Computed values

At the EAM (force field) level, D024 TiPd3 (space group P6_3/mmc, #194) shows a mean atomic volume of 15.8 Å^3/atom. Measurements on TiPd3 (Pm-3m) find a volume of 13.94 Å³/atom (diffraction).
At the PBEsol level, Ag2ZrCl6 (space group R-3) shows a mean atomic volume of 24.4 Å^3/atom.
According to PET-OMat-S (machine-learned potential), monoclinic Cr2Pd3Pt5 (space group Pm, #6) (remark: not the ground state) has a mean atomic volume of 15.0 Å^3/atom.
At the r2SCAN+rVV10 level, orthorhombic Pt4NiAlCo4 (space group Cmmm, #65) shows a mean atomic volume of 12.9 Å^3/atom.
According to HSE06, orthorhombic La2Y2Hf3 (space group Amm2, #38) has a mean atomic volume of 29.3 Å^3/atom.
At the BEEF-vdW level, SiTe2 (space group C2/c) shows a mean atomic volume of 39.3 Å^3/atom.
At the PBEsol level, tetragonal PbCuTe2 (space group P4/nmm, #129) shows a mean atomic volume of 27.6 Å^3/atom.
According to r2SCAN, Ca2Ni6CuAg3 (space group Imm2) has a mean atomic volume of 15.5 Å^3/atom.
At the PBEsol level, BaPdSb2 (space group Cmcm) shows a mean atomic volume of 27.4 Å^3/atom.
According to r2SCAN, tetragonal BSi2P (space group I-42d, #122) has a mean atomic volume of 15.2 Å^3/atom.
According to PBEsol, hexagonal La3ZnAl3Si2 (space group P-62m, #189) has a mean atomic volume of 21.7 Å^3/atom.
According to PET-OMAD-S (machine-learned potential), cubic LiScPdSn (space group F-43m, #216) has a mean atomic volume of 16.8 Å^3/atom.
According to r2SCAN, hexagonal HfAuIn (space group P-6m2, #187) has a mean atomic volume of 19.9 Å^3/atom.
At the HSE06 level, Ag2CdGeTe3S (space group P1) shows a mean atomic volume of 29.9 Å^3/atom.
According to r2SCAN, hexagonal LiCaSn (space group P-6m2, #187) has a mean atomic volume of 25.0 Å^3/atom.
According to r2SCAN, CaIrB (space group C2/m) has a mean atomic volume of 17.9 Å^3/atom.
At the MACE-MPA-0 (machine-learned potential) level, LiLa2TaO6 (space group R-3) shows a mean atomic volume of 13.0 Å^3/atom.
According to LDA, cubic Ca6SiGeO2 (space group Fm-3m, #225) has a mean atomic volume of 19.5 Å^3/atom.
According to MACE-MPA-0 (machine-learned potential), monoclinic Ag2CuIn (space group C2/m, #12) has a mean atomic volume of 17.5 Å^3/atom.
According to r2SCAN, tetragonal Hf2ZrIn4 (space group P4/mbm, #127) has a mean atomic volume of 23.3 Å^3/atom.
At the SevenNet-0 (machine-learned potential) level, Ti2MoGa2 (space group P4/mbm) shows a mean atomic volume of 16.0 Å^3/atom.
At the SevenNet-0 (machine-learned potential) level, orthorhombic CaPdNiAl5 (space group Imm2, #44) shows a mean atomic volume of 17.7 Å^3/atom.
At the r2SCAN level, Mg6SiGe3 (space group Amm2) shows a mean atomic volume of 19.6 Å^3/atom.
According to LDA, monoclinic TaNb2WMo4 (space group P2/m, #10) has a mean atomic volume of 15.9 Å^3/atom.